Simulation summary

[r2SCAN+rVV10] Ga₂NiY (space group Cmcm): volume = 16.9 Å3/atom; vs experimental value: volume 17.18 Å³/atom (diffraction)
[GGA-PBEsol] SnIn₂Au₆ (space group C2/m): volume = 19.1 Å3/atom
[PET-OMat-S (machine-learned potential)] CdK₂GeSe₄ (space group I4̄): volume = 32.2 Å3/atom
[r2SCAN+D3(BJ)-ATM] BiSnAg (space group I4mm): volume = 24.9 Å3/atom
[PET-OMat-S (machine-learned potential)] InCoSc₃ (space group P6₃/mmc): volume = 21.3 Å3/atom
[r²SCAN] CoFe₄Mn₂ (space group R3m): volume = 12.6 Å3/atom
[r²SCAN] TlYGeBr₆ (space group P312): volume = 36.2 Å3/atom
[LDA] ordered Ta₀.₅Nb₀.₅Cl₃Br (space group C2): volume = 22.4 Å3/atom
[PET-OMAD-S (machine-learned potential)] CuAu2Te4 (space group C2/m): volume = 23.7 Å3/atom
[r²SCAN] BiMg₅Ga₂ (space group I4/mmm): volume = 21.4 Å3/atom
[SevenNet-l3i5 (machine-learned potential)] Nb₂ScO₆ (space group P2₁/c): volume = 12.3 Å3/atom
[LDA] ordered YSb₂O₄Br₀.₅Cl₀.₅ (space group I4/mmm): volume = 15.3 Å3/atom
[GGA-PBEsol] ordered RhAl₁.₅In₁.₅ (space group Pmc2₁): volume = 18.0 Å3/atom
[PET-OMat-S (machine-learned potential)] AuPdZr₄ (space group P4/mmm): volume = 20.7 Å3/atom
[GGA-PBEsol] ordered Mg₀.₅Cd₀.₅HfTiO₅ (space group Cm): volume = 12.7 Å3/atom
[HSEsol] Ti3TlC (space group Pm-3m): volume = 14.7 Å3/atom
[HSE06] Mo₂CrC₂ (space group C2/m): volume = 11.0 Å3/atom
[PET-OMAD-S (machine-learned potential)] ordered MgSi₀.₅Ge₀.₅P₀.₅As₁.₅ (space group P1): volume = 23.3 Å3/atom
[GGA-PBEsol] GaInNSb (space group Pmn2₁): volume = 20.9 Å3/atom
[PET-MAD-S 1.6 (machine-learned potential)] CuScB (space group Cmcm): volume = 12.7 Å3/atom
[SevenNet-l3i5 (machine-learned potential)] tellurium(IV) oxide (space group Fdd2): volume = 16.6 Å3/atom; vs experimental value: TeO2 (P41212): volume 14.70 Å³/atom (diffraction)
[GGA-PBEsol] titanium disulphide (space group P4₂/mnm): volume = 18.9 Å3/atom; vs experimental value: TiS2 (C2/m): volume 39.12 Å³/atom (diffraction)
[MACE-MPA-0 (machine-learned potential)] ordered In₀.₈Al₀.₂P₀.₂Sb₀.₈ (space group Imm2): volume = 32.3 Å3/atom
[GGA-PBEsol] ordered Ni₂BiSbAs₀.₅P₁.₅ (space group P1): volume = 17.3 Å3/atom
[GGA-PBEsol] IrAlF6 (space group R-3): volume = 11.4 Å3/atom
[GGA-PBEsol] RuCo₅TiTa (space group Pmm2): volume = 11.9 Å3/atom
[GGA-PBEsol] Au₃La₃As₂PH₃ (space group R3): volume = 17.7 Å3/atom
[r²SCAN] ordered Rb₀.₅K₂.₅As (space group P3m1): volume = 38.1 Å3/atom
[GGA-PBEsol] Mg3ZnLa4Sn4 (space group C2/m) (remark: doubtful: it relaxed to a cell whose proportions differ from the given one's by over 8%): volume = 27.3 Å3/atom
[LDA] Mg₂TeCl₂ (space group C2/m): volume = 23.1 Å3/atom
[GGA-PBEsol] C40 VGe2 (space group P6422): volume = 14.3 Å3/atom
[HSE06] CoV2S4 (space group C2/m): volume = 14.1 Å3/atom